Simulation summary

Crystal  Space group  Case  lab value  Method  Remark  Result
TiRhPtCu  Pmmm  -  -  DFT (LDA)  -  ΔEf -0.69 eV per atom
Ga2SeS  -  sheet  -  GLLB-SC  doubtful  effective mass of electrons 0.50 m_e
AgAlS2  Pna21  -  AgAlS2 (P3m1): volume 18.14 Å³/atom (diffraction)  DFT-PBEsol  -  V/N 20.7 Å³ per atom
SrVAsO6  P312  -  -  PET-MAD-S 1.6 (machine-learned potential)  -  lowest Γ-point phonon frequency excluding acoustic modes (imaginary reported as negative) 42.89 cm-1
W2Si  P-31m  -  -  TASK  -  reflectance at 589 nm 47.61 %; real refractive index (589 nm) 4.130; extinction coefficient κ (λ = 589 nm) 2.283; real refractive index (193 nm) 1.694; extinction coefficient κ (λ = 193 nm) 2.594
Si2CGe  Cm  biaxially strained by +1.5% in the (001) plane  -  PBEsol+D3(BJ)  -  average DOS within approximately ±0.4 eV of the Fermi level 0.103 states/eV per atom
SOI2  P21/c  under 1 GPa pressure  -  rev-vdW-DF2  -  unit-cell edge length a 8.986 Å; cell parameter along the b axis 6.215 Å; length of lattice vector c 7.980 Å; D_calc 4.546 g/cm^3; average nearest-neighbor distance 2.033 Å
SnPtSSe3  P3m1  -  -  rev-vdW-DF2  -  V/N 22.7 Å³ per atom
K2AlF6  P-3m1  under 20 GPa pressure  -  LAK  -  average DOS within approximately ±0.2 eV of the Fermi level 1.167 states/eV per atom
Nb12WO33  C2  biaxially strained by +1% in the (100) plane  -  SevenNet-0 (machine-learned potential)  -  strain energy 1.805 meV atom⁻¹; mean in-plane stress σ∥ (positive = tensile) 1.989 GPa
Ti6C3S2  C2/m  biaxially strained by -2% in the (100) plane  -  DFT-HSE06  -  V/N 12.6 Å³ per atom
BaCo2H6  P6/mmm  -  -  WC  -  computed VBM–CBM gap 0.00 eV